Computed values

compound; symmetry; case; theory; result; measured
Ni; Fm-3m; -; r2SCAN; "density of states within about 0.4 eV of the Fermi level 1.214 states/eV per atom; spin polarisation near the Fermi level -76.42 %; largest spin moment on one atom 0.753 μB"; ordered moment 0.6 μB (for Ni, reduced to saturation at 0 K)
antiperovskite InLa3N; -; -; LAK; density of states within about 0.4 eV of the Fermi level 0.477 states/eV per atom; -
Bi4Pd5Mg4; #160; -; PBEsol; density of states within about 0.4 eV of the Fermi level 0.353 states/eV per atom; -
GaCuPd2Sc4; #166; neutral copper-on-gallium antisite, 32-atom cell; MS-B86bl; density of states within about 0.4 eV of the Fermi level 0.615 states/eV per atom; -
Sn7Cu2Sr3; #10; neutral strontium vacancy (next to 4 Cu and 10 Sn), 24-atom cell; optB88-vdW; density of states within about 0.4 eV of the Fermi level 0.435 states/eV per atom; -
Ti5Se4; #87; selenium-site nitrogen, 1 in 12; HSE06; density of states within about 0.4 eV of the Fermi level 0.501 states/eV per atom; -
GaPdBa; #194; -; AM05; density of states within about 0.4 eV of the Fermi level 0.795 states/eV per atom; -
PdTa4; #2; -; PBEsol; "density of states within about 0.4 eV of the Fermi level 0.850 states/eV per atom; shear modulus (Hill average) 67.63 GPa; Young's modulus (Hill average) 183.4 GPa; Poisson's ratio (Hill average) 0.355; longitudinal speed of sound in a polycrystal 4.325 km/s; transverse speed of sound in a polycrystal 2.048 km/s"; -
Zr8Ga3Co; P422; -; r2SCAN; "density of states within about 0.4 eV of the Fermi level 1.163 states/eV per atom; shear modulus (Hill average) 22.08 GPa; Young's modulus (Hill average) 62.23 GPa; energy of mixing from Zr2Co and Zr2Ga in the I4/mcm structure 45.82 meV/atom; Poisson's ratio (Hill average) 0.409; longitudinal speed of sound in a polycrystal 4.542 km/s"; -
GaBaGe; #187; -; r2SCAN+D3(BJ); density of states within about 0.4 eV of the Fermi level 0.438 states/eV per atom; -
B2 TiRu; Pm-3m; Nb substituting for Ru, 1 in 16; HSE06; density of states within about 0.4 eV of the Fermi level 0.314 states/eV per atom; -
Nb3B2; #127; niobium-site cadmium (12-fold site), 1 in 18; vdW-DF3-opt1; density of states within about 0.4 eV of the Fermi level 0.346 states/eV per atom; -